PET-OMat-S+D3(BJ) (machine-learned potential) predicts that ScYN2 (R3m) has a Hill-averaged shear modulus GH of 36.54 GPa, a Hill Young's modulus EH of 100.0 GPa, a C11 of 187.6 GPa, a C12 of 99.61 GPa, a C13 of 90.28 GPa and a C33 of 210.0 GPa.
DFT (PBEsol) predicts that zinc-blende SiGe (F-43m) has a Hill-averaged shear modulus GH of 57.37 GPa, a Hill Young's modulus EH of 139.4 GPa, a highest Γ-point phonon frequency of the simulation cell of 407.2 cm⁻¹, a ΔH_mix from the Fd-3m end members Ge and Si of 16.93 meV/atom, a Poisson's ratio (Hill) of 0.215 and a polycrystalline longitudinal sound velocity of 6.334 km/s.
DFT (PBEsol) gives AlBaGeH (P3m1) (at a pressure of 8 GPa) a Hill-averaged shear modulus GH of 53.21 GPa, a Hill Young's modulus EH of 130.9 GPa, a C11 of 188.6 GPa, a C12 of 53.91 GPa and a C13 of 56.36 GPa.
PET-OMAD-S (machine-learned potential) predicts that Sc4SeS3 (Pm-3m) has a Hill-averaged shear modulus GH of 53.96 GPa, a Hill Young's modulus EH of 138.0 GPa, a highest Γ-point phonon frequency of the simulation cell of 313.5 cm⁻¹, a mixing energy relative to ScS and ScSe in the Fm-3m structure of 20.85 meV/atom, a Poisson's ratio (Hill) of 0.279 and a polycrystalline longitudinal sound velocity of 6.501 km/s.
PET-OMAD-S (machine-learned potential) predicts that NaZnAs (P4/nmm) has a Hill-averaged shear modulus GH of 22.62 GPa, a Hill Young's modulus EH of 57.06 GPa, a C11 of 89.66 GPa, a C12 of 17.94 GPa, a C13 of 20.43 GPa and a C33 of 64.76 GPa.
PET-OMAD-S (machine-learned potential) predicts that Pt4Te3S (I-42m) has a Hill-averaged shear modulus GH of 13.34 GPa, a Hill Young's modulus EH of 38.18 GPa, a highest Γ-point phonon frequency of the simulation cell of 321.0 cm⁻¹ and a Poisson's ratio (Hill) of 0.430.
PET-MAD-S 1.6 (machine-learned potential) gives Sc4CuAu3 (Im-3m) a Hill-averaged shear modulus GH of 40.18 GPa, a Hill Young's modulus EH of 106.2 GPa, a highest Γ-point phonon frequency of the simulation cell of 233.1 cm⁻¹, a Poisson's ratio (Hill) of 0.321, a polycrystalline longitudinal sound velocity of 4.088 km/s and a polycrystalline transverse sound velocity of 2.098 km/s.
DFT (PBEsol) predicts that In4P3Bi (P-43m) has a Hill-averaged shear modulus GH of 25.23 GPa, a Hill Young's modulus EH of 65.73 GPa, a C11 of 78.53 GPa, a C12 of 44.12 GPa, a C44 of 32.60 GPa and a Poisson's ratio (Hill) of 0.303.
DFT (PBEsol) gives alpha-MgH2 (P42/mnm) (+4.5% shear strain between [001] and [100]) a Hill-averaged shear modulus GH of 32.30 GPa, a Hill Young's modulus EH of 80.16 GPa, an elastic strain energy of 2.310 meV/atom, a tangential stress of 1.635 GPa and a Poisson's ratio (Hill) of 0.241.
DFT-LDA gives CsCl-type CsBr (Pm-3m) a Hill-averaged shear modulus GH of 12.34 GPa, a Hill Young's modulus EH of 31.05 GPa, a C11 of 37.02 GPa, a C12 of 13.52 GPa, a C44 of 12.76 GPa and a Poisson's ratio (Hill) of 0.258. Experimentally, CsBr (Pm-3m) has a shear modulus of 8.8 GPa, a Young's modulus of 22.2 GPa (polycrystal, 300 K, Hill average computed from single-crystal elastic constants), a C11 of 30.97 GPa (single crystal, 295 K), a C12 of 10.3 GPa (at 4.2 K, on a single crystal), a C44 of 7.5 GPa (single crystal, 293 K, ultrasonic) and a Poisson's ratio of 0.263 (298 K, adiabatic, Hill average of single-crystal elastic constants, ultrasonic).
PET-OMat-S (machine-learned potential) predicts that VB2 (P6/mmm) (cell parameters taken from TaB2) has a Hill-averaged shear modulus GH of 137.6 GPa, a Hill Young's modulus EH of 304.2 GPa, a C11 of 427.4 GPa, a C12 of 35.64 GPa, a C13 of 28.50 GPa and a C33 of 194.9 GPa. As measured, unstrained VB2 (P6/mmm) has a Young's modulus of 510 GPa.
PET-OMat-S (machine-learned potential) predicts that Cu2NbTi (Pmmm) has a Hill-averaged shear modulus GH of 40.07 GPa, a Hill Young's modulus EH of 109.4 GPa, a Poisson's ratio (Hill) of 0.365, a polycrystalline longitudinal sound velocity of 4.997 km/s, a polycrystalline transverse sound velocity of 2.302 km/s and an elastic-constant Debye temperature TD of 315.2 K.
DFT (PBEsol) gives PbS (Fm-3m) (cell parameters taken from PbSe) a Hill-averaged shear modulus GH of 27.17 GPa, a Hill Young's modulus EH of 65.81 GPa, a C11 of 90.82 GPa, a C12 of 11.52 GPa and a C44 of 21.01 GPa. Experiment gives unstrained PbS (Fm-3m) a shear modulus of 34.3 GPa (treated as isotropic solid). Experiment gives unstrained PbS (cubic, Fm-3m) a Young's modulus of 84 GPa (polycrystal, 293 K) and a C12 of 29.8 GPa. Experiment gives unstrained PbS (galena, Fm-3m) a C11 of 127 GPa (single crystal, 298 K) and a C44 of 24.8 GPa (single crystal, 298 K).
DFT (PBEsol) predicts that rock-salt CaTe (Fm-3m) has a Hill-averaged shear modulus GH of 25.37 GPa, a Hill Young's modulus EH of 62.99 GPa, a C11 of 94.09 GPa, a C12 of 13.86 GPa, a C44 of 18.51 GPa and a Poisson's ratio (Hill) of 0.241.
DFT (PBEsol) gives RbO3Br (R3m) a Hill-averaged shear modulus GH of 13.32 GPa, a Hill Young's modulus EH of 32.64 GPa, a C11 of 44.20 GPa, a C12 of 12.95 GPa, a C13 of 11.83 GPa and a C33 of 24.23 GPa.
DFT (PBEsol) predicts that In2PAs (I-42d) has a Hill-averaged shear modulus GH of 29.16 GPa, a Hill Young's modulus EH of 75.40 GPa, a C11 of 85.98 GPa, a C12 of 47.92 GPa, a C13 of 48.11 GPa and a C33 of 85.87 GPa.
DFT (PBE) gives zinc-blende BAs (at a pressure of 3 GPa) a Hill-averaged shear modulus GH of 129.1 GPa, a Hill Young's modulus EH of 298.4 GPa, a C11 of 281.4 GPa, a C12 of 75.72 GPa and a C44 of 150.4 GPa. Experimentally, BAs (F-43m) at ambient pressure has a C11 of 291 GPa (single crystal, 295 K, picosecond interferometry). Experimentally, BAs (cubic, F-43m) at ambient pressure has a shear modulus of 128 GPa, a Young's modulus of 388 GPa (single crystal) and a C12 of 79.5 GPa (single crystal, 298 K). Experimentally, BAs (zinc blende, F-43m) at ambient pressure has a C44 of 149 GPa (single crystal, 300 K, picosecond ultrasonics with literature bulk modulus).
DFT (PBEsol) gives KI (Fm-3m) a Hill-averaged shear modulus GH of 6.11 GPa, a Hill Young's modulus EH of 15.72 GPa, a C11 of 29.67 GPa, a C12 of 3.49 GPa, a C44 of 3.47 GPa and a Poisson's ratio (Hill) of 0.285. Experiment gives it a shear modulus of 6.21 GPa, a Young's modulus of 14 GPa, a C11 of 27.5 GPa (single crystal, 300 K), a C12 of 4.5 GPa (ultrasonic pulse technique), a C44 of 3.73 GPa (NaCl type, single crystal, 298 K, adiabatic) and a Poisson's ratio of 0.283 (rock salt, single crystal, 300 K, Hill average of single-crystal constants, ultrasonic pulse).
SevenNet-l3i5 (machine-learned potential) gives PbNa2O2 (I4/mmm) a Hill-averaged shear modulus GH of 18.34 GPa, a Hill Young's modulus EH of 45.82 GPa, a C11 of 60.02 GPa, a C12 of 7.46 GPa, a C13 of 11.19 GPa and a C33 of 103.8 GPa.
PET-OMAD-S (machine-learned potential) gives Zn2CaP2 (P-3m1) a Hill-averaged shear modulus GH of 44.42 GPa, a Hill Young's modulus EH of 110.5 GPa, a C11 of 150.5 GPa, a C12 of 39.54 GPa, a C13 of 39.87 GPa and a C33 of 113.3 GPa.
PET-OMAD-S (machine-learned potential) predicts that PdAgMg2Sb2 (P-4m2) has a Hill-averaged shear modulus GH of 25.77 GPa, a Hill Young's modulus EH of 68.71 GPa, a highest Γ-point phonon frequency of the simulation cell of 224.9 cm⁻¹, a mixing energy relative to MgPdSb and MgAgSb in the F-43m structure of -5.418 meV/atom, a Poisson's ratio (Hill) of 0.333 and a polycrystalline longitudinal sound velocity of 3.972 km/s.
DFT (PBEsol) predicts that Na3As (P63/mmc) has a Hill-averaged shear modulus GH of 14.02 GPa, a Hill Young's modulus EH of 35.06 GPa, a C11 of 46.90 GPa, a C12 of 19.38 GPa, a C13 of 5.60 GPa and a C33 of 56.04 GPa.
DFT (PBEsol) predicts that rutile GeO2 (P42/mnm) (biaxially strained by +1.5% in the (100) plane) has a Hill-averaged shear modulus GH of 129.8 GPa, a Hill Young's modulus EH of 324.1 GPa, an elastic strain energy of 5.011 meV/atom, a direction-averaged in-plane stress σip (positive for tension) of 5.769 GPa and a Poisson's ratio (Hill) of 0.249. As measured, unstrained GeO2 (rutile structure, P42/mnm) has a shear modulus of 150.8 GPa (298 K, isotropic average). As measured, unstrained GeO2 (tetragonal, P42/mnm) has a Young's modulus of 378 GPa (isotropic average) and a Poisson's ratio of 0.26.
PET-OMAD-S (machine-learned potential) gives ZnCdBeTe3 (P3m1) a Hill-averaged shear modulus GH of 20.34 GPa, a Hill Young's modulus EH of 53.33 GPa, a C11 of 74.52 GPa, a C12 of 29.94 GPa, a C13 of 30.08 GPa and a C33 of 96.25 GPa.
PET-OMAD-S (machine-learned potential) gives Ru2P (Fm-3m) a Hill-averaged shear modulus GH of 62.70 GPa, a Hill Young's modulus EH of 172.3 GPa, a C11 of 446.6 GPa, a C12 of 118.6 GPa, a C44 of 28.58 GPa and a Poisson's ratio (Hill) of 0.374.
PET-MAD-S 1.6 (machine-learned potential) predicts that AlTi3Ge (Pm-3m) has a Hill-averaged shear modulus GH of 28.83 GPa, a Hill Young's modulus EH of 78.41 GPa, a C11 of 254.5 GPa, a C12 of 12.58 GPa, a C44 of 4.17 GPa and a Poisson's ratio (Hill) of 0.360.
DFT (PBEsol) predicts that hawleyite (CdS) has a Hill-averaged shear modulus GH of 17.68 GPa, a Hill Young's modulus EH of 48.42 GPa, an energy difference ΔE with respect to the wurtzite phase of 1.44 meV/atom, a Poisson's ratio (Hill) of 0.370 and a polycrystalline longitudinal sound velocity of 4.205 km/s. Experiment gives CdS (P63mc) a Young's modulus of 41 GPa (polycrystal, 298 K), a Poisson's ratio of 0.364 (isotropic average of measured elastic constants) and a longitudinal speed of sound of 4.5 km/s (single crystal, 300 K, piezoelectrically active mode). Experiment gives CdS (hexagonal, P63mc) a shear modulus of 15 GPa (293 K, polycrystal average from single-crystal data).
DFT (PBEsol) predicts that rock-salt AgCl (Fm-3m) has a Hill-averaged shear modulus GH of 7.78 GPa, a Hill Young's modulus EH of 22.33 GPa, a C11 of 77.87 GPa, a C12 of 46.17 GPa and a C44 of 4.62 GPa. Experiment gives it a shear modulus of 8.1 GPa (rocksalt), a Young's modulus of 20 GPa, a C11 of 59.65 GPa (single crystal, 300 K), a C12 of 36.4 GPa (rock-salt, single crystal, 300 K) and a C44 of 6.24 GPa (NaCl type, single crystal, 300 K).
DFT (PBEsol) gives Ga4As3Sb (I-42m) a Hill-averaged shear modulus GH of 39.42 GPa, a Hill Young's modulus EH of 98.17 GPa, a C11 of 101.3 GPa, a C12 of 45.73 GPa and a C13 of 45.73 GPa.
DFT (PBEsol) predicts that rock-salt RbCl (Fm-3m) has a Hill-averaged shear modulus GH of 8.39 GPa, a Hill Young's modulus EH of 21.53 GPa, a C11 of 38.87 GPa, a C12 of 5.40 GPa, a C44 of 5.08 GPa and a Poisson's ratio (Hill) of 0.283. In the lab, it shows a shear modulus of 7.63 GPa (rock salt, 295 K, Hill average from single-crystal stiffnesses, ultrasonic pulse), a Young's modulus of 21 GPa (cubic, polycrystal, 293 K), a C11 of 36.589 GPa (NaCl type, single crystal, 298 K), a C12 of 6.2 GPa (single crystal, 300 K), a C44 of 4.7 GPa (295 K) and a Poisson's ratio of 0.297 (isotropic average of measured elastic constants).
DFT (PBEsol) gives zinc-blende CdTe a Hill-averaged shear modulus GH of 14.06 GPa, a Hill Young's modulus EH of 37.90 GPa, a C11 of 52.73 GPa, a C12 of 35.74 GPa and a C44 of 19.72 GPa. Experiment gives it a shear modulus of 13.9 GPa (polycrystal), a Young's modulus of 36.5 GPa (polycrystal, 298 K, hot-pressed Irtran), a C11 of 53.3 GPa (cubic, single crystal, 300 K, ultrasonic or resonance frequency), a C12 of 36.8 GPa (298 K) and a C44 of 20.18 GPa (single crystal, 300 K).
DFT (PBEsol) gives B2 RhSc (Pm-3m) a Hill-averaged shear modulus GH of 58.86 GPa, a Hill Young's modulus EH of 156.7 GPa, a C11 of 229.1 GPa, a C12 of 116.8 GPa, a C44 of 60.75 GPa and a Poisson's ratio (Hill) of 0.331.